Task: estimate the PET-OMat-S (machine-learned potential) result for MgSnC₂N₄ (space group R3̄m).
Answer: shear modulus (Hill average) 11.23 GPa, Young's modulus (Hill average) 31.97 GPa, elastic constant C11 67.97 GPa, elastic constant C12 54.46 GPa, elastic constant C13 59.47 GPa and elastic constant C33 219.3 GPa

Task: estimate the DFT-HSE06 result for PbNiC₂O₆ (space group R3̄m) (at p = 7.5 GPa) (remark: doubtful: two programs disagree under PBEsol).
Answer: calculated band gap 4.52 eV

Task: estimate the DFT-HSE06 result for NpSn₃ intermetallic (space group Pm3̄m) ((001) biaxial strain, ε∥ = +4.5%, ε⊥ = 0).
Answer: net magnetic moment 0.00 μB/atom

Q: What does PBEsol+SOC give for magnesium vanadium selenide (MgVSe₂) (space group C2/m)?
A: The largest spin moment on one atom is 2.409 μB and the largest orbital moment on one atom, in size is 0.024 μB.

Q: What does rev-vdW-DF2 give for Mo₃PtS₇Te (space group Pm)?
A: The formation energy is -0.66 eV/atom.

Task: estimate the SevenNet-l3i5 (machine-learned potential) result for FeCo₄In₅ intermetallic (space group P4/mmm).
Answer: shear modulus (Hill average) 26.27 GPa, Young's modulus (Hill average) 74.19 GPa, elastic constant C11 156.0 GPa, elastic constant C12 138.1 GPa, elastic constant C13 133.2 GPa and elastic constant C33 148.9 GPa

Task: estimate the DD-RSH-CAM result for RbCdInI₄Br₂ (space group C2) (+1.5% isotropic strain within the (001) plane).
Answer: calculated band gap 3.98 eV

Q: What does SevenNet-0 (machine-learned potential) give for calcium cobalt copper silicide (CaCoCuSi₂) (space group I4̄m2)?
A: The bulk modulus is 107 GPa.

Q: What does optPBE-vdW give for C₂H₆Cd (space group P2₁/c) (at p = 6 GPa)?
A: The calculated band gap is 3.76 eV.

Q: What does SevenNet-0 (machine-learned potential) give for sodium neptunium oxide (Na₄NpO₅) (space group I4/m)?
A: The volume is 13.7 Å³/atom.
Experimentally, it has a volume of 13.10 Å³/atom (298 K, diffraction).

Task: estimate the OFR2 result for Zn3Sb2 (space group R-3c) (remark: doubtful: it includes the strain energy of another functional's geometry).
Answer: formation energy 0.05 eV/atom
Measurements on Zn3Sb2 (phase not stated) find a formation enthalpy of -30.5 kJ/mol (298 K).

Q: What does DFT-r2SCAN give for delafossite ScCuO₂ (space group R3̄m) ((0001) biaxial strain, ε∥ = +4.5%, ε⊥ = 0)?
A: The energy relative to the unstrained cell is 41.82 meV/atom and the mean in-plane stress, positive in tension is 10.96 GPa.